Calculated properties

* Mg₆AsP₃ (space group Ia3̄): r²SCAN cell volume per atom 22 Å^3/atom
* tetradymite-type Bi₂TeSe₂: strained cells' stresses (r2SCAN+rVV10) longitudinal elastic constant c_l (input to AMSET) 59 GPa
* Li₂Ag₄PbBr₈ (space group P3̄m1): r2SCAN+rVV10 G-modulus 12 GPa, Young's modulus of elasticity 31 GPa
* Na₂SrCu₃Sb₃ (space group P6₃/mcm): r2SCAN+rVV10 E_f -0.4 eV atom⁻¹
* AgIr2S4 (space group C2/m): HSE magnetic moment 0.0 Bohr magnetons per atom
* Ba₃AsN (space group Pnma): r2SCAN+rVV10 E_f -1.0 eV atom⁻¹
* GdTiMoO₆ (space group Pna2₁): HSE06, on the structure from r2SCAN+U ε_∞ 5.51
* Fe₃WO₆ (space group P1), double counting: following, bands: pbesol, kelvin: 600, wavelength: 633: PBEsol+DMFT at 600 K with no U on the anions paramagnetic-phase gap from DMFT optics 1.3 eV, R(633 nm) from DMFT 19 %, DMFT-calculated linear absorption coefficient for 633 nm light 6.8 per μm, DMFT absorption onset (α = 5 μm⁻¹) in the insulating state 1.6 eV, solar-weighted absorptance of the 200-nm-thick insulator film from dynamical mean-field theory 53 %
* YNiO₃ (space group Pbcm): r²SCAN density 5.28 g/cc, energy relative to competing phases 149 meV per atom, cohesive energy per atom 5.83 eV atom⁻¹
* Ni₂HgAl₃ (space group R3̄m): r²SCAN density 7.24 g/cc, energy relative to competing phases 132 meV per atom, cohesive energy per atom 3.82 eV atom⁻¹, electronic DOS g(E_F) 0.23 per eV per atom
* In₅Se₂S₄ (space group R3̄m): r²SCAN magnetic moment 0.0 Bohr magnetons per atom
* In2Te4S (space group P-1): r2SCAN+rVV10 bulk modulus K 19 GPa
* CsSbS₂ (space group C2/c): r2SCAN+rVV10 density 3.73 g/cc, energy relative to competing phases 27 meV per atom, cohesive energy per atom 3.30 eV atom⁻¹
* Tl₂NiMnO₆ (space group Ibca): r2SCAN+U density 8.40 g/cc, energy relative to competing phases 117 meV per atom
* KPb4LaSe6 (space group I41/amd), (100) surface: r2SCAN+rVV10 ionization energy 4.5 eV
* InBi (space group P4/nmm): r2SCAN+rVV10, from the Fermi surface mean plasma energy ħω_p 3.59 eV
* Mg₈Ru₅Os₃B₃₂ (space group Pm): r2SCAN+rVV10 E_f -0.2 eV atom⁻¹
* Hf₂IrAl₃ (space group P6₃/mmc): Meep, on r2SCAN contrast for dense lines and spaces on the mask 95.6 %, mask-induced best-focus difference between two pitches 5.4 nm
* Ni₅Ge₄O₁₃ (space group C2): r2SCAN+U E_f -1.6 eV atom⁻¹
* IrSi₃As₃ (space group Cm): r²SCAN E_f -0.4 eV atom⁻¹
* MgZn₂Sb₃ (space group P2₁/c), temperature: 300: GGA-PBEsol PBEsol phonon thermal conductivity in the c direction at room temperature from the Boltzmann transport equation 0.82 W/m-K
* TmScRh₂Te₂ (space group P4̄m2), element: Te: PBEsol, harmonic DFT-PBEsol per-axis ⟨u²⟩^(1/2) of Te at T = 298 K 0.068 angstrom
* MgInAlS4 (space group I-4), bands: hse06, direction: fastest, kelvin: 300, field: 100, length: 50: ensemble Monte Carlo (on r2SCAN's valleys corrected by HSE06) peak electron drift velocity 1.52 10⁷ cm/s, electron drift velocity reduction from E_peak to 2E_peak 25 %, electron drift velocity v_d at E = 100 kV/cm 1.26 10⁷ cm/s, average electron velocity over the first 50 nm at 100 kV/cm 1.19 10⁷ cm/s, electron drift mobility in the field direction from Monte Carlo simulation 200 cm²/Vs
* MgAu₂O₃ (space group P6₃22): r²SCAN density 10.09 g/cc, energy relative to competing phases -10 meV per atom, cohesive energy per atom 3.94 eV atom⁻¹
* BaAgSb (space group P63/mmc), (0001) surface: r²SCAN γ_surf 0.7 J/m2
* Ca₇Cr₄O₁₆(PO₄)₂ (space group P1): r2SCAN+U (remark: without LO-TO splitting) top zone-centre optical mode 1108 cm-1
* (0 0 1) ZnSnAs₂ surface (space group P4̄2c): r2SCAN+rVV10 γ_surf 0.9 J/m2
* hexagonal GaS: HSE06+D3 computed minimum direct band gap 2.76 eV, density 4.05 g/cc, energy relative to competing phases -86 meV per atom; vs observed: smallest direct gap 2.92 eV (modulated reflectance at room temperature), density 3.86 g/cm³ (298 K)
* VWO4 (space group P2/c), double counting: following, bands: r2scan, kelvin: 600, wavelength: 633: r2SCAN+DMFT at 600 K with no U on the anions E_g from paramagnetic DMFT optics 1.5 eV, R(633 nm) from DMFT 22 %, DMFT-calculated linear absorption coefficient for 633 nm light 4.4 per μm, DMFT absorption onset (α = 5 μm⁻¹) in the insulating state 2.0 eV, solar-weighted absorptance of the 200-nm-thick insulator film from dynamical mean-field theory 41 %
* MgHgO2 (space group R-3m): HSE computed E_g 3.1 eV
* AlSi₂C₂N (space group P3m1): r2SCAN+rVV10 density 3.24 g/cc, energy relative to competing phases 42 meV per atom, cohesive energy per atom 6.33 eV atom⁻¹
* Zn₂Ga₁₀SiAs₂Te₁₃ (space group P1): r²SCAN E_f -0.4 eV atom⁻¹